Computed values

compound	space group	system	experiment	method	remark	K0 [GPa]
rhombohedral Bi2SSe2	R3m, no. 160	-	-	SevenNet-l3i5+D3(BJ) (machine-learned potential)	-	34
cubic sodium tantalum oxide	Pm-3m, no. 221	-	-	PBEsol	-	208
Cs2Ca2H2Cl3F	Cmcm	-	-	PBEsol	-	29
paraelectric lithium metatantalate	-	-	LiTaO3 (trigonal, R3c): bulk modulus = 126.36 GPa (298 K, Hill average of measured adiabatic single-crystal elastic constants)	SevenNet-l3i5 (machine-learned potential)	-	152
tetragonal LiAgAl2Se4	I-4, no. 82	on the lattice of LiAgGa2Se4	-	MACE-MPA-0 (machine-learned potential)	-	39
tetragonal TiIrRhAl	I-4m2, no. 119	-	-	PET-MAD-S 1.6 (machine-learned potential)	-	200
orthorhombic CaLaAgSSe2	Cmcm, no. 63	-	-	PET-MAD-S 1.6 (machine-learned potential)	-	50
cubic Rb3CoH6	Fm-3m, no. 225	-	-	SevenNet-l3i5 (machine-learned potential)	-	30
triclinic Ta4Nb7	P-1, no. 2	-	-	PET-MAD-S 1.6 (machine-learned potential)	-	114
Ti3Ta2AlC2	P3m1	-	-	PBEsol	-	167
AlNbO4	Cmcm	-	-	SevenNet-l3i5 (machine-learned potential)	-	89
cubic Ag7Pb	Fm-3m, no. 225	-	-	SevenNet-0 (machine-learned potential)	-	75
ScCo2Ga4	R-3m	-	-	PBEsol	-	131
tetragonal Mn2AgSnSe4	I-42m, no. 121	-	-	MACE-MPA-0 (machine-learned potential)	-	39
triclinic MnZnF4	P-1, no. 2	-	-	r2SCAN	not the ground state	95
orthorhombic TaAu3	Pmmn, no. 59	on the lattice of ZrAu3	-	PBEsol	-	155
rhombohedral zinc(II) selenide	R3m, no. 160	-	ZnSe (F-43m): bulk modulus = 62.5 GPa	HSE06	-	62
monoclinic Ni2AuAgSn4	P2/m, no. 10	-	-	HSE06	-	99
monoclinic Pb2MgSTeSe	Cm, no. 8	-	-	r2SCAN	-	39
monoclinic Cs3KAg2Sb2	Pm, no. 6	-	-	PBEsol	-	16
orthorhombic V3Fe4Ga	Pmmm, no. 47	-	-	rVV10	-	214
monoclinic molybdenum(IV) telluride	C2/m, no. 12	-	MoTe2 (P63/mmc): bulk modulus = 39.4 GPa (by x-ray diffraction under pressure, on a powder)	r²SCAN+rVV10	-	38
rhombohedral Fe5Co2Pd	R3m, no. 160	-	-	EAM (force field)	-	188
rhombohedral RhCu5	R32, no. 155	-	-	PET-OMat-S (machine-learned potential)	-	156
trigonal KTlZn2As2	P-3m1, no. 164	-	-	SevenNet-l3i5 (machine-learned potential)	-	27
Mg3Zn3Se5Te	P3m1	-	-	SevenNet-0 (machine-learned potential)	-	47
monoclinic NaPbCoH6	Cm, no. 8	-	-	MACE-MPA-0 (machine-learned potential)	doubtful: it relaxed to a cell whose proportions differ from the given one's by over 8%	19
monoclinic PbGe3O8	C2/m, no. 12	-	-	MACE-MPA-0 (machine-learned potential)	-	169
trigonal Ir3Si2	P-3m1, no. 164	-	-	MACE-MPA-0 (machine-learned potential)	-	258
monoclinic Cs3KAg2P2	Pm, no. 6	-	-	PBEsol	-	21
tetragonal Lu4SiSe3	I4/mmm, no. 139	-	-	PET-OMat-S (machine-learned potential)	-	77
trigonal SnPb2S3	P-3m1, no. 164	-	-	LDA	-	64